First-principles data

Q: What does PW91 give for cubic niobium carbide (remark: doubtful: it includes the strain energy of another functional's geometry)?
A: The formation energy per atom is -0.63 eV atom⁻¹.
Measurements on NbC (Fm-3m) find a formation enthalpy of -138.9 kJ/mol (298 K).

Q: What does r2SCAN give for O on the C site (O$_{C}$) (site 3 of 3) in Mo$_3$Ta$_2$C$_5$ (#187) (with 20% oxygen)?
A: The mean density of states in a window of roughly ±0.4 eV centred on E$_F$ is 0.430 states/eV per atom.

Task: estimate the HSE06 result for the (10-10) surface of LiI (P63mc) (4.0 Å film).
Answer: theoretical minimum direct band gap 5.703 eV
Experiment gives LiI (P63mc) an optical gap of 6.12 eV (film, exciton spectrum).

Q: What does PBE give for Cd on the Ag site (Cd$_{Ag}$) in SnAg$_2$BaSe$_4$ (#23) (with 12.5% cadmium)?
A: The lattice parameter a is 7.172 angstrom, the lattice parameter b is 7.677 angstrom, the unit cell dimension c is 8.585 angstrom and the change in cell volume per atom is 0.064 %.

Q: What does rVV10 give for β-lead(II) oxide?
A: The average volume per atom is 20.0 Å³/atom.
Experiment gives PbO (Pbcm) a volume of 19.22 Å³/atom (diffraction).

Task: estimate the r2SCAN+rVV10 result for manganese diboride (#191).
Answer: mean density of states in a window of roughly ±0.4 eV centred on E$_F$ 0.134 states/eV per atom and maximum spin magnetic moment on a single atom 2.795 Bohr magnetons
Measurements on it find an ordered moment of 2.6 μB (powder, for Mn, neutron diffraction).

Q: What does PBEsol give for a (010)-oriented surface of Nb$_2$AsP (#7) (14.3 Å thick layer)?
A: The valence band maximum below the vacuum level is 4.10 eV.

Task: estimate the r2SCAN result for Li substituting for Cu in AgCuIn4 (I422) (1 in 4).
Answer: mean density of states in a window of roughly ±0.4 eV centred on E$_F$ 0.360 states/eV per atom